Computed values

HSE06 hybrid DFT gives geikielite (MgTiO3) (R-3, no. 148) a calculated energy band gap of 5.12 eV. In the lab, MgTiO3 (R-3) shows a band gap of 3.7 eV (298 K).
revPBE+D3(BJ) gives K2NiF4-type Sr2SnO4 (I4/mmm, no. 139) a calculated energy band gap of 2.98 eV. Experimentally, Sr2SnO4 (Cmce) has an optical gap of 4.6 eV (roughly, at an unstated temperature, by optical absorption).
RPBE predicts that chalcopyrite BeGeP2 has a calculated energy band gap of 0.96 eV.
LDA+SOC predicts that monoclinic ordered W0.25Mo0.75Te2 (Pm, no. 6) has a calculated energy band gap of 0.00 eV.
r2SCAN meta-GGA predicts that monoclinic Bi5SbAs6 (Cm, no. 8) has a calculated energy band gap of 0.00 eV.
GGA-PBEsol gives tetragonal ordered Sn0.25Si0.25Ge0.5 (I-42d, no. 122) ((001) plane strained biaxially by -3%, remaining dimensions unchanged) a calculated energy band gap of 0.32 eV.
r2SCAN meta-GGA gives SnMg (Fm-3m) a calculated energy band gap of 0.00 eV.
HSE06 hybrid DFT gives cubic CaSe (calcium selenide) (Fm-3m, no. 225) (constrained to the PbSe lattice) a calculated energy band gap of 3.22 eV. Experiment gives unstrained CaSe (NaCl structure, Fm-3m) a band gap of 3.85 eV (2 K, indirect, X-Gamma).